At the optB86b-vdW level, Ca$_2$PF (No. 59) shows a calculated smallest direct gap of 1.142 eV.
At the DFT-HSE06 level, Zn$_4$Hg$_2$S$_5$Se (No. 160) (+1% isotropic strain within the (0001) plane) shows a calculated smallest direct gap of 1.555 eV, a strain-induced change in total energy of 1.636 meV per atom and a mean in-plane normal stress in the tension-positive convention of 1.156 GPa.
At the DFT-HSE06 level, GeSiC$_2$ (No. 160) ([1$\bar{1}$00], [0001] shear strain component = +1.2%) shows a calculated smallest direct gap of 2.803 eV.
According to CAM-B3LYP, F (fluorine) (No. 176) (P = 4 GPa) has a calculated smallest direct gap of 10.11 eV.
At the DFT-HSE06 level, Rb$_2$GeF$_4$Br$_2$ (No. 139) (+1.5% isotropic strain within the (100) plane) shows a calculated smallest direct gap of 5.429 eV.
According to DFT (LDA), LiO (lithium peroxide) (No. 12) has a calculated smallest direct gap of 2.720 eV. When LiO (P63/mmc) is measured, the optical gap is 3.0 eV (powder, 295 K, UV/Vis diffuse reflectance).
At the GW (G0W0 from PBEsol) level, Y$_2$S$_2$Se (No. 71) shows a calculated smallest direct gap of 3.302 eV.
At the rMS-RPBEl level, In$_4$HgP$_4$Se (No. 160) shows a calculated smallest direct gap of 0.505 eV.
According to HSE12s, In$_2$AgAsSe$_2$ (No. 119) (same cell size and shape as AgIn$_2$PSe$_2$) has a calculated smallest direct gap of 0.758 eV.
According to r²SCAN+D3(BJ), Al$_2$BP$_2$As (No. 119) (uniaxially strained by +2% along [100]) has a calculated smallest direct gap of 0.948 eV.
At the DFT-HSE06 level, MgCa$_2$Se$_3$ (No. 71) shows a calculated smallest direct gap of 3.505 eV.
At the rVV10 level, CNH$_6$F (No. 160) (+0.5% isotropic strain within the (0001) plane) shows a calculated smallest direct gap of 6.261 eV.
According to HSEsol, Al$_2$GaScN$_4$ (No. 65) (P = 4 GPa) has a calculated smallest direct gap of 3.493 eV.
According to HISS, HgPb$_6$Se$_3$Te$_4$ (No. 160) has a calculated smallest direct gap of 1.316 eV and a hole effective mass m$_h$* harmonically averaged over directions of 0.243 m0.
At the HISS level, cubic zinc sulfide ([110], [001] shear strain component = +6.75%) shows a calculated smallest direct gap of 3.670 eV, a strain-induced change in total energy of 14.58 meV per atom and a shearing stress (τ) of 3.538 GPa. Measurements on unstrained ZnS (sphalerite, F-43m) find a band gap of 3.6 eV (at Γ).
According to GW (G0W0 from r²SCAN), Ag$_2$MgGeS$_4$ (No. 121) has a calculated smallest direct gap of 2.166 eV.
According to DFT-PBEsol, SnCdSiO$_5$ (No. 15) (uniaxially strained by -1.6% along [001]) has a calculated smallest direct gap of 2.434 eV.
According to HISS+SOC, Ag3Mg2BiO6 (C2/m) has a calculated smallest direct gap of 2.339 eV.
According to HSEsol+SOC, GaPSe$_4$ (No. 112) (P = 1.5 GPa) has a calculated smallest direct gap of 2.232 eV.
According to DFT-HSE06, Hg$_2$Pb$_2$Se$_3$Te (No. 156) has a calculated smallest direct gap of 0.959 eV and a hole effective mass m$_h$* harmonically averaged over directions of 0.555 m0.
According to M05-2X, InSbSeTe2 (C2/m) (remark: doubtful) has a calculated smallest direct gap of 2.207 eV.
According to optB88-vdW, CsTaO$_3$ (cesium tantalate) (No. 221) has a calculated smallest direct gap of 1.831 eV.
According to rev-vdW-DF2, zinc-blende cadmium sulfide has a calculated smallest direct gap of 0.932 eV. When CdS (F-43m) is measured, the band gap is 2.4 eV (zincblende, 300 K, direct).
According to DFT-PBEsol, Sr$_4$N$_2$HI (No. 166) (same cell size and shape as Ba$_4$N$_2$HI) has a calculated smallest direct gap of 1.725 eV.
At the HSE06+D3 level, ZrTeS$_4$ (No. 10) shows a calculated smallest direct gap of 1.611 eV.
According to rVV10, SbSe$_2$S$_3$F (No. 1) (same cell size and shape as AsSe$_2$S$_3$F) has a calculated smallest direct gap of 0.757 eV.
According to WC, NaYSTe (No. 160) (same cell size and shape as YInSTe) has a calculated smallest direct gap of 1.621 eV.
According to HSE06+D3, SiBiSe$_3$ (No. 162) (same cell size and shape as SiBiTe$_3$) has a calculated smallest direct gap of 1.197 eV.
According to DFT-HSE06, InMgRbBr$_6$ (No. 149) has a calculated smallest direct gap of 4.043 eV, an arithmetic mean of the Voigt and Reuss shear moduli of 6.24 GPa, a Young's modulus (Voigt–Reuss–Hill average) of 16.27 GPa, a stiffness matrix element C11 of 31.57 GPa, a stiffness matrix element C12 of 13.50 GPa and a stiffness matrix element C13 of 8.54 GPa.
According to LAK, ZnCd$_2$BeSe$_4$ (No. 160) has a calculated smallest direct gap of 1.841 eV.
At the r²SCAN+D4 level, Au$_2$Rb$_6$IBr$_3$ (No. 5) shows a calculated smallest direct gap of 3.739 eV.
According to DFT-HSE06, PtKRbC$_2$ (No. 156) has a calculated smallest direct gap of 1.780 eV.